Simulation summary

Crystal	Symmetry	Theory	Remark	Compression modulus [GPa]	lab value
cubic diamond (C)	-	PBE+D3(BJ)	-	443	bulk modulus = 443 GPa (diamond)
Ba	Im-3m	GGA-PBEsol	-	9	bulk modulus = 10.3 GPa (300 K)
tin hydride (SnH2)	I4/mmm	SevenNet-l3i5 (machine-learned potential)	doubtful	57	-
ordered AgIn0.5Ga0.5Te2	Fmm2	DFT-LDA	-	52	-
wurtzite ZnS	P63mc	DFT-LDA	-	82	bulk modulus = 76 GPa (single crystal)
Hf2SiN4	Fd-3m	r2SCAN meta-GGA	-	257	-
intermetallic Ta6AuAg	Pm-3	EAM (force field)	-	175	-
intermetallic FeNi7	C2/m	EAM (force field)	-	170	-
cubic BaSnO3	Pm-3m	GGA-PBEsol	-	150	bulk modulus = 146 GPa (cubic, ceramic)
silver lithium tantalum oxide (AgLiTa2O6)	Cmmm	GGA-PBE	-	158	-
tetragonal SrC2	-	MACE-MPA-0 (machine-learned potential)	-	63	-
niobium oxide (NbO2)	Pa-3	DFT-LDA	-	287	NbO2 (I41/a): bulk modulus = 235 GPa